Simulation summary

## delta-GaSe (P63mc), +1% uniaxial strain along [11-20]
CHGNet 0.3.0+D3(BJ) (machine-learned potential) results
mean atomic volume: 24 Å3/atom
experiment: unstrained GaSe (P63mc): volume 24.41 Å³/atom (diffraction)

## Li1 O4 Rb1 W1 (I-4, tetragonal), -3.6% [001] uniaxial strain
r²SCAN results
mean atomic volume: 18 Å3/atom

## Ga1 Sb1 (R-3m, rhombohedral)
PBEsol results
mean atomic volume: 29 Å3/atom

## Mg3 S8 Si2 Zn1 (R-3m, rhombohedral)
PET-OMat-S (machine-learned potential) results
mean atomic volume: 19 Å3/atom